## tetragonal CsIn₂VS₄ in I4̄2m
PBE results
average volume per atom: 30.1 Å³/atom

## rhombohedral CdCN₂ in R3̄m
PBE results
average volume per atom: 13.7 Å³/atom
experiment: volume 13.10 Å³/atom (diffraction)

## trigonal Mg₂ThBr₆ in P3m1
r²SCAN+rVV10 results
average volume per atom: 27.9 Å³/atom

## tetragonal AgZnVS₄ in I4̄
r²SCAN+rVV10 results
average volume per atom: 21.4 Å³/atom

## monoclinic SmMoO₄Cl in C2/m
r2SCAN results
average volume per atom: 18.2 Å³/atom

## Li11Mn2Rh4Ir3O20 in P-1
r²SCAN+U results
average volume per atom: 9.3 Å³/atom

## Cs2KBiCl6 in P21/c
r²SCAN+rVV10 results
average volume per atom: 34.6 Å³/atom

## orthorhombic TlSr₂NiO₅ in Ima2
r²SCAN+U results
average volume per atom: 15.2 Å³/atom